Calculated properties

## BaSi, (100)-cut slab, approx. thickness 7 Å, La instead of the outermost Ba
vdW-DF-cx results
computed band gap: 0.00 eV

## cotunnite-type BaF2
DFT-PBEsol results
computed band gap: 7.06 eV
measured: BaF2 (Fm-3m): band gap 10.6 eV (probably a direct gap, at 298 K, by two-photon absorption)